First-principles data

Formula  Space group  Case  Method  Remark  Result  measured
orthorhombic RuCo2IrSi8  Cmmm, no. 65  -  revPBE  -  D(E) averaged from about 0.4 eV below to about 0.4 eV above EF 0.382 states/eV per atom  -
rhombohedral ordered In0.5Ga0.5P0.25As0.75  R3m, no. 160  (11-20) surface plane, 10.2 Å film  PET-MAD-S 1.6 (machine-learned potential)  -  specific surface energy 0.56 J/m2  -
LaSi2NbO8  I-4m2  Ge substituting for Si (site 1 of 2), 1 in 8  DFT (PBEsol)  doubtful  ⟨dNN⟩ (dopant site, 4-fold coordination) 1.748 Å  -
monoclinic Al6As3SbP2  Cm, no. 8  -  DFT (PBEsol)  doubtful  electron band mass 0.31 mₑ  -
HgMg3S2Se2  P3m1  (11-20) surface, 8.3 Å film  DFT (r2SCAN)  -  avg. NN distance rNN 2.453 Å; distance between the top and bottom atomic planes of the slab 6.712 Å; minimum nearest-neighbour distance 2.349 Å  -
Mg3ZnO4  R-3m  (11-20) surface, 6.0 Å film  DFT (PBEsol)  -  computed minimum vertical band gap 1.447 eV  -
hexagonal GaNbC2  P63mc, no. 186  neutral missing C atom (next to 1 Ga and 3 Nb), 32-atom cell, from the pure elements  PBE+rVV10L  doubtful: it includes the strain energy of another functional's geometry  E_f 1.33 eV  -
rhombohedral ordered PbZr0.5Hf0.5O3  R3m, no. 160  -  DFT (PBEsol)  doubtful: it includes the strain energy of another functional's geometry  formation energy per atom -2.62 eV atom⁻¹  -
beta-Si3N4  -  (0001) surface plane, 7.3 Å film  RPBE+D3(BJ)  -  computed electronic band gap 1.93 eV  bulk Si3N4 (amorphous): band gap = 4.8 eV (photoelectron spectroscopy)
monoclinic Mg2CdZnTeSO2  Pm, no. 6  -  DFT (PBEsol)  -  average volume per atom 18.5 Å³ per atom  -
Li  Fm-3m  (001) surface, 4.3 Å film  DFT (PBEsol)  -  D(E) averaged from about 0.2 eV below to about 0.2 eV above EF 0.617 states/eV per atom  -
rhombohedral ordered InSe0.5S0.5  R3m, no. 160  two-dimensional crystal, 4 layers  PBE+D3(BJ)  -  avg. NN distance rNN 2.598 Å; geometric thickness (center to center of the outermost atoms) 29.82 Å; mean layer spacing 8.182 Å  -
Li4CaN2  I41/amd  Mg substituting for Li (12-fold site), 6.25% Mg  DFT-LDA  doubtful  M_tot per cell 0.000 μ_B; largest on-site spin moment 0.000 μ_B  -
monoclinic TiSnSe4  P2/m, no. 10  two-dimensional crystal, 1 layer  PBE+D3(BJ)  -  cleavage energy 0.42 J/m2  -
orthorhombic ordered Sn0.75Ge0.25O2  Immm, no. 71  Bi-for-Sn substitution (site 2 of 2), 1 in 6  DFT (PBEsol)  -  substitutional energy 2.85 eV  -
trigonal ordered MgS0.5Se0.5  P3m1, no. 156  (11-20) surface plane, 10.3 Å film  DFT (PBE)  -  specific surface energy 0.47 J/m2  -
tetragonal CaZnF4  I41/a, no. 88  (001) surface plane, 11.0 Å film  DFT-LDA  -  ionization potential 8.63 eV  -
tetragonal Fe2B  I4/mcm, no. 140  -  DFT (PBEsol)  -  cell parameter a 4.990 Å; unit-cell edge length c 4.169 Å; mass density 7.837 g/cm^3; avg. NN distance rNN 2.117 Å; minimum nearest-neighbour distance 2.085 Å  a = 5.109, c = 4.25 Å (CuAl2 type), density = 7.3 g/cm³ (tetragonal)
monoclinic Al2AsN  Cm, no. 8  (010) surface plane, 5.4 Å film  DFT (PBEsol)  -  computed minimum vertical band gap 1.181 eV  -
monoclinic ordered SnS1.4Se0.6  Cm, no. 8  two-dimensional crystal, 1 layer  PET-OMAD-S+D3(BJ) (machine-learned potential)  -  formation energy per atom -0.40 eV atom⁻¹  -
GaAlNAs  P3m1  S substituting for As, 11.1% S  DFT (r2SCAN)  -  D(E) averaged from about 0.4 eV below to about 0.4 eV above EF 0.073 states/eV per atom  -
tetragonal CdTeMoO6  P-421m, no. 113  two-dimensional crystal, 1 layer  PBE+D3(BJ)  -  avg. NN distance rNN 1.877 Å; geometric thickness (center to center of the outermost atoms) 7.915 Å; cell parameter a 5.286 Å  -
Sb2Te3  -  two-dimensional crystal  PBE0@PBE  -  conduction band minimum below the vacuum level 3.73 eV  -
monoclinic TiWNi4  C2/m, no. 12  (100) surface plane, 7.7 Å film  PET-OMat-S (machine-learned potential)  -  specific surface energy 2.44 J/m2  -
trigonal PtAsF  P3m1, no. 156  -  HSE06@PBE  -  computed electronic band gap 0.89 eV  -
hcp Al  -  (11-20) surface plane, 11.4 Å film  DFT (PBEsol)  -  avg. NN distance rNN 2.758 Å; distance between the top and bottom atomic planes of the slab 9.711 Å; minimum nearest-neighbour distance 2.733 Å  -
Ge3Sn  Pmn21  -  RPBE  -  D(E) averaged from about 0.4 eV below to about 0.4 eV above EF 0.074 states/eV per atom  -
C54 TiSi2  Fddd, no. 70  (001) surface plane, 6.4 Å film  RPBE  -  D(E) averaged from about 0.2 eV below to about 0.2 eV above EF 0.916 states/eV per atom  -
monoclinic CdYO2Br  P21/m, no. 11  -  MACE-MPA-0 (machine-learned potential)  -  average volume per atom 21.8 Å³ per atom  -
CaYAgGe  C2/m  (100) surface, 5.5 Å film  DFT (PBE)  -  specific surface energy 0.60 J/m2  -
trigonal LaY  P3m1, no. 156  -  DFT (PBE)  without LO-TO splitting  top zone-centre optical mode 125 cm^-1  -
4H-CdI2  -  -  r2SCAN+rVV10  -  computed minimum vertical band gap 2.715 eV  smallest direct gap = 3.8 eV (at an unstated temperature, by optical reflectivity, on a single crystal)